Computed values

1. orthorhombic Ag3TeS4 (space group Pmn21): hybrid DFT (HSE06) calculated VBM–CBM gap 0.00 eV
2. Pb9As4S15 (space group R3m): hybrid DFT (HSE06) calculated VBM–CBM gap 2.21 eV; vs experimental value: band gap = 1.59 eV (gratonite, powder, diffuse reflectance spectroscopy)